Calculations on SrLaZnRuO6 in Pc with r²SCAN yield a V/N of 12.4 Å³ per atom.

With r²SCAN, we obtain for the (21-30) surface of Zr5CuSb3 in P63/mcm a surface energy γ of 1.43 J/m2.

Calculations on La2Ni4Zn5 in Fmmm with r²SCAN yield a magnetic moment of 0.00 μB/atom.

With r2SCAN+rVV10, we obtain for K2ZnTe2 in P-4m2 a shear modulus μ of 15 GPa and a Young's modulus of 37 GPa.

Calculations on Sr3Cu2O5 in Immm (no spin) with r²SCAN yield a compression modulus of 113 GPa.

With r²SCAN, we obtain for MgSc6Si2S14 in P3 a formation energy from the elements of -1.67 eV atom⁻¹.

Calculations on Cu2CdSnSe3S in Cm with HSE06+D3 yield a calculated Eg (direct) of 0.91 eV, a calculated Eg (with SOC) of 0.86 eV, a mass density of 5.70 g/cm^3 and an energy relative to competing phases of 2 meV atom⁻¹.

Calculations on a (10-12)-oriented TlSc4S3 surface in P63/mmc with r²SCAN yield an E_vac − EF of 3.43 eV.

Calculations on hexagonal YMnO3 in P63cm with r²SCAN yield a compression modulus of 167 GPa.

With r2SCAN+rVV10, we obtain for NaSbI4 in C2/m a compression modulus of 13 GPa.

With AMSET (on r2SCAN's bands), we obtain for NaSrAsS4 in Ama2 (light: 405, lifetime: 1, gap: G0W0, bands: semilocal) an electron mobility μn in the solar cell of 15.6 cm2/V·s and a μh in the photovoltaic cell of 5.4 cm2/V·s.

Calculations on elpasolite Rb2NaAlF6 in Fm-3m with r²SCAN yield a mass density of 3.93 g/cm^3, an energy relative to competing phases of -46 meV atom⁻¹ and a crystal binding energy relative to isolated atoms of 4.60 eV atom⁻¹.

Calculations on Ba2NF in R-3m with r²SCAN yield a compression modulus of 52 GPa.

Calculations on SiPN3 in P21 with r²SCAN yield a clamped-ion dielectric permittivity ε(∞) of 3.95.

Calculations on a (100)-oriented Ti4ZnGa5 surface in P4/m with r²SCAN yield a surface energy γ of 1.74 J/m2.

Calculations on ordered MoSe0.5S1.5 in P3m1 with HSE06, with r2SCAN's spin-orbit correction yield a calculated band gap Eg in the photovoltaic cell of 1.16 eV. Measurements on MoSe0.5S1.5 (alloy, P63/mmc) find an optical gap of 1.79 eV (1 layer, photoluminescence).

Calculations on Bi2In2Se5 in P-3m1 with HSE06 yield a calculated energy band gap of 0.00 eV.

With r2SCAN+rVV10, we obtain for ordered MgGe0.5Si0.5N2 in Pmn21 a V/N of 11.1 Å³ per atom.

With diffusion Monte Carlo on cohesion (with LDA's fixed nodes), we obtain for cubic K2NaYF6 a diffusion Monte Carlo cohesive energy of 4.86 eV atom⁻¹.

With r²SCAN, we obtain for a (302)-oriented CaFe2O4-type BaLa2O4 surface a surface energy γ of 0.80 J/m2.

With r²SCAN, we obtain for FeAl6Si2 in P-62m a maximum local magnetic moment of 1.00 Bohr magnetons, a μ_0M_s of 0.00 T, an unsigned degree of spin polarisation at EF of 0.00 % and a FM stabilisation energy against the most favourable competing order of -13 meV per magnetic atom.

With DD-r2SCANH with spin-orbit coupling, we obtain for AcGaO3 in Pm-3m a calculated energy band gap of 5.91 eV.

With AMSET (on r2SCAN's bands), we obtain for rock-salt GaN an electron mobility μn in the solar cell of 662.7 cm2/V·s and a μh in the photovoltaic cell of 114.0 cm2/V·s.

Calculations on a (100)-oriented L10 FePd surface in P4/mmm with r²SCAN yield a surface energy γ of 1.94 J/m2.